DFT (r2SCAN) predicts that SrRuO₄ (I4₁/a) has a phonon mean-free-path at a normalised accumulated thermal conductivity of 0.5 at 300 K (Peierls–Boltzmann equation, r²SCAN) of 6.0 nm, a 4ph scattering rate Γ_4ph normalised by the total rate for heat-carrying modes at 300 K (BTE with r2SCAN force constants) of 10.4 % and a κL/κL,bulk for a grain size of 50 nm (r2SCAN, 300 K) of 83 %.

r²SCANh predicts that ZnWO4 (P2/c) has an E_f of -2.13 eV per atom. When it is measured, the formation enthalpy is -1235 kJ/mol (298 K).

DFT-PBEsol predicts that orthorhombic MgSiN2 (Pna21) (remark: without LO-TO splitting) has a highest phonon wavenumber at q = 0 (without LO–TO splitting) of 946 cm-1. As measured, it has a highest zone-centre phonon of 1026 cm⁻¹ (wurtzite-derived orthorhombic, powder, Raman).

derived from AMSET without the carriers' screening of phonons (r²SCAN's bands fitted to HSE06's, with spin-orbit coupling), and from the phonons' Boltzmann equation (r²SCAN+U) predicts that Cu₂Cd₃(PO₄)₄ (P1) has an n-type zT_max at 900 K with κ_lat extrapolated from 300 K of 0.0226.

rev-vdW-DF2 gives Y3Hf2N4 (P-3m1) a calculated density of 8.44 g/cm^3, an energy relative to the most stable decomposition products of 46 meV per atom and a N(EF) of 0.49 per eV per atom.

hybrid DFT (HSE06) gives LaGaTe₂ (R3̄m) a theoretical E_gap of 0.88 eV.

DFT (r2SCAN) gives the (111̄) facet of K₂MoO₄ (C2/m) an E_surf of 0.28 J m-2.

hybrid DFT (HSE06) gives Y2O2Se (P-3m1) (temperature: 300) a lattice thermal conductivity along the most conductive direction at 300 K from the Boltzmann transport equation with HSE06 of 14.75 W/m-K, a Tr(κL)/3 of the isotope-pure crystal at 300 K from the phonon Boltzmann equation with HSE06 of 14.71 W/m-K, a relative weight of the four-phonon channel in the scattering of phonons that carry heat, from HSE06-based Boltzmann transport at 300 K of 5.1 %, a Λ at κ_cum/κL = 0.5 (HSE06 phonon BTE, 300 K) of 36.8 nm, an aa component of the lattice thermal conductivity tensor at 300 K (phonon Boltzmann equation, DFT-HSE06) of 14.75 W/m-K and a HSE06-BTE κl ∥ b at 300 K of 14.75 W/m-K.

DFT (r2SCAN) predicts that the (0001) facet of Hf₄GaN₂ (P6₃/mmc) has an E_surf of 2.08 J m-2.

hybrid DFT (HSE06) predicts that delafossite CuGaO₂ has a lattice thermal conductivity along the most conductive direction at 300 K from the Boltzmann transport equation with HSE06 of 44.77 W/m-K.

DFT (r2SCAN) gives the (310) surface of ScTi2O5 (C2/c) a WF of 3.58 eV.

DFT (r2SCAN) predicts that the (210) facet of B2 ScIr (Pm3̄m) has an E_surf of 2.36 J m-2.